We ran DFT-r2SCAN on MnPd4Cu3Ni (Fmm2) and found that its volume per atom is 13 Å³/atom.
We ran r2SCAN+D3(BJ) on Li_Ta (site 2 of 2) in 6R-tantalum disulfide (1/8 substitution) and found that its unit cell dimension a is 3.360 angstrom, its c-axis lattice parameter is 35.36 angstrom, its mean distance between the dopant and its 6 nearest neighbours is 2.539 angstrom and its volume change per atom is -0.047 %.
We ran PBEsol+DMFT on a slab model of the (100) surface of nickel disulfide (t ≈ 9 Å, outermost S atoms replaced with Se) and found that its long-time d-shell moment in the paramagnet (maximum over sites) is 0.298 Bohr magnetons, its max. d-shell μ_inst is 1.108 Bohr magnetons and its quasiparticle mass renormalization is 1.607.
When strontium metasilicate (P-1, No. 2) is calculated with SevenNet-l3i5 (machine-learned potential), the formation enthalpy is -3.0 eV atom⁻¹. In the lab, SrSiO3 (C2/c) shows a formation enthalpy of -1633 kJ/mol (298 K, Kubaschewski's thermochemical tables).
We ran MACE-MPA-0 (machine-learned potential) on Bi2ZnO6 (P-31m, No. 162) (remark: without LO-TO splitting) and found that its ω_max(Γ) is 531 cm-1.
We ran DFT-r2SCAN on the (100) surface of Mg2SnSiP4 (I-4) (8.7 Å film) and found that its electron affinity χ is 3.8 eV.
When LaYGa2 (P4/mmm) is calculated with DFT-r2SCAN, the unit cell dimension a is 3.668 angstrom, the c-axis lattice parameter is 7.341 angstrom, the ρ is 6.176 g/cm^3, the ⟨dNN⟩ is 3.129 angstrom and the smallest interatomic separation is 3.078 angstrom.
We ran DFT-HSE06 on the (110) surface of Pb4CdS5 (I4) (6.5 Å film) and found that its theoretical direct band gap is 2.653 eV.
When Ir2ZrSi(001) (Cmcm, No. 63) (3.4 Å thick film) is calculated with DFT-PBEsol, the specific surface energy is 3.4 J/m².
We ran SevenNet-0 (machine-learned potential) on the (010) surface of Pb3S2Se (Immm) (12.0 Å film) and found that its specific surface energy is 0.1 J/m².
When a slab model of the (001) surface of indium monoselenide (t ≈ 9 Å, outermost In atoms replaced with Pb) is calculated with DFT (LDA), the workfunction is 3.8 eV.
When Al5Ni2TaTi2(100) (P4/mbm, No. 127) (17.2 Å thick film) is calculated with DFT-PBEsol, the specific surface energy is 1.8 J/m².
We ran PBE0 on CuSeO4 (P-1) and found that its theoretical max. energy gap near EF is 4.538 eV, its theoretical energy gap between occupied and unoccupied states is 4.538 eV and its largest single-site spin moment (m_max) is 0.784 Bohr magnetons. Measurements on CuSeO4 (Pnma) find an ordered moment of 0.9 μB (for Cu, give or take 0.1, at 7.2 K, by neutron diffraction, on a powder).
When Fe_Al in Al2In2P3As (Cmm2, No. 35) (1/8 substitution) is calculated with r2SCANh, the theoretical max. energy gap near EF is 1.292 eV, the theoretical energy gap between occupied and unoccupied states is 1.292 eV, the total spin moment ms of the cell is 5 Bohr magnetons and the largest single-site spin moment (m_max) is 3.750 Bohr magnetons.
When Hg3ZnGe2Te8 (C2, No. 5) is calculated with PET-OMAD-S (machine-learned potential), the formation enthalpy is -0.1 eV atom⁻¹.
When a neutral H interstitial in TaPtTe5 (Cmcm) (42-atom cell, from the pure elements) is calculated with SOGGA (remark: doubtful: it includes the strain energy of another functional's geometry), the defect formation enthalpy ΔHf is 0.7 eV.
We ran r2SCAN+SOC on Y substituting for Cr in Cr (Im-3m) (1 in 32) and found that its substitution energy E_sub is 4.0 eV.
When Pd_Ni in SnNi2Sc5 (Fmmm, No. 69) (1/8 substitution) is calculated with MACE-MPA-0 (machine-learned potential), the substitution energy E_sub is -0.8 eV.
When ordered FrBr0.8I0.2(100) (Immm, No. 71) (10.5 Å thick film) is calculated with TASK, the valence band maximum below the vacuum level is 5.3 eV.
When neutral Pt_Sn in SnPt7 (Fm-3m, No. 225) (32-atom supercell) is calculated with r2SCAN+SOC, the density of states within about 0.4 eV of the Fermi energy is 1.040 states/eV per atom.
When Sc_Ni in nickel tantalate (P42/mnm, No. 136) (1/4 substitution) is calculated with DFT-PBEsol, the substitution energy E_sub is -6.7 eV.
When Ca2AlGeAs (P21/m) is calculated with DFT-r2SCAN, the theoretical direct band gap is 0.173 eV.
When F_O (site 1 of 8) in TiNb2HfO8 (Pm, No. 6) (1/16 substitution) is calculated with DFT-HSE06, the density of states within about 0.4 eV of the Fermi energy is 0.213 states/eV per atom.
We ran DFT-PBEsol on CuIr2Nb (I4/mmm, No. 139) and found that its density of states within about 0.4 eV of the Fermi energy is 0.615 states/eV per atom, its modulus of rigidity (Hill average) is 114.1 GPa, its Young's modulus (Voigt–Reuss–Hill average) is 301.7 GPa, its elastic tensor component C11 is 378.7 GPa, its elastic tensor component C12 is 211.3 GPa and its elastic tensor component C13 is 245.0 GPa.
We ran r2SCAN+rVV10 on PtNb2 (P4/nmm, No. 129) and found that its theoretical band gap is 0.0 eV. As measured, PtNb2 (P42/mnm) has a band gap of 0 eV (a metal, no gap).
We ran DFT-PBEsol on the (001) surface of FeZn2 (Cmcm) (4.2 Å film) and found that its workfunction is 4.7 eV.
When chalcostibite copper antimony disulfide is calculated with DFT-HSE06, the formation enthalpy is -0.3 eV atom⁻¹. When it is measured, the formation enthalpy is -126.9 kJ/mol (powder, 298 K, EMF with a Cu+ solid electrolyte).
When Sn_Si in titanium disilicide (P3212, No. 153) (1/18 substitution) is calculated with r2SCAN+SOC (remark: doubtful: it includes the strain energy of another functional's geometry), the substitution energy E_sub is 1.3 eV.
We ran DFT (LDA) on GaIn3Se2S2 (Pm, No. 6) and found that its theoretical max. energy gap near EF is 0.413 eV and its theoretical energy gap between occupied and unoccupied states is 0.413 eV.
When Sr2SbSnP(010) (P21/m, No. 11) (17.6 Å thick film) is calculated with DFT-HSE06, the electron affinity χ is 3.3 eV.
When Sn_Sb in AgK2Fr3Sb2 (R-3m, No. 166) (1/8 substitution) is calculated with DFT-r2SCAN, the theoretical max. energy gap near EF is 0.540 eV and the theoretical energy gap between occupied and unoccupied states is 0.000 eV.
We ran DFT-HSE06 on a (110) film of Ba5Mg4Ga (about 9 Å thick ({110} on the underlying cubic axes), with Sn for the outermost Ga) and found that its density of states within about 0.2 eV of the Fermi energy is 0.796 states/eV per atom.